DFT results

At the r²SCANh level, Pb2Sn2S3Te (Amm2) shows a theoretical E_g of 0.8 eV.
According to DFT-HSE06, the Na-Li-Ag-Bi compound NaLiAgBi (#216) has a theoretical E_g of 0.0 eV.
At the TASK level, the cesium beryllium phosphide CsBe4P3 (#123) (pressure: 16 GPa) shows a theoretical E_g of 1.1 eV.
According to GLLB-SC, Rb3K3TeS2Se3 (#146) (+1.5% uniaxial deformation along [1-100]) has a theoretical E_g of 2.3 eV.
At the OFR2 level, the Ca-Au compound CaAu2 (#74) (using the CaZn2 cell parameters) shows a theoretical E_g of 0.0 eV.
According to HISS, the lithium mercury bismuth fluoride LiHgBiF6 (#143) (-0.5% uniaxial deformation along [0001]) has a theoretical E_g of 5.5 eV.
According to DFT-HSE06, the magnesium lutetium aluminum oxide MgLuAlO4 (#74) has a theoretical E_g of 5.0 eV.
According to DFT-HSE06, the cadmium zinc selenide Cd3ZnSe4 (#160) (pressure: 4 GPa) has a theoretical E_g of 1.7 eV.
At the HISS level, CdHOBr (#186) ((0001)-plane biaxial strain: +4.5%, cell clamped out of plane) shows a theoretical E_g of 3.5 eV.
At the GLLB-SC level, GaAlN2 (I-42d) (+2.4% biaxial strain in the (100) plane, other dimensions held) shows a theoretical E_g of 4.1 eV.
According to DFT-HSE06, Ga3Al2P2Sb3 (#160) has a theoretical E_g of 0.8 eV.
According to BLYP, Ga5N2As3 (#160) (pressure: 6 GPa) has a theoretical E_g of 0.0 eV.
According to DFT-HSE06, Ga3NPSb (#156) (pressure: 2 GPa) has a theoretical E_g of 0.0 eV.
Measurements on Ga4PAs3 (alloy, F-43m) find a band gap of 1.72 eV (film, photoluminescence). At the PBEsol+D3 level, Ga4PAs3 (#6) shows a theoretical E_g of 0.8 eV.
At the DFT-PBEsol level, the sodium gold fluoride NaAuF2 (#166) shows a theoretical E_g of 1.4 eV.
According to DFT-PBEsol, Ga3As2Sb (P3m1) has a theoretical E_g of 0.0 eV.